Simulation summary

rutile VO$_2$ | r2SCAN | cell volume per atom 9.7 Å^3/atom; vs measured: volume 9.77 Å³/atom (diffraction)
Cs$_2$RbRhCl$_6$ (Fm$\bar{3}$m, #225) | WC | cell volume per atom 30.0 Å^3/atom
RaBa$_2$Se$_3$ (P$\bar{3}$m1, #164) | HSE06 | cell volume per atom 37.6 Å^3/atom
Zn$_4$OTe$_3$ (P$\bar{4}$3m, #215), +1.5% biaxial strain parallel to (001) | r2SCAN | cell volume per atom 23.7 Å^3/atom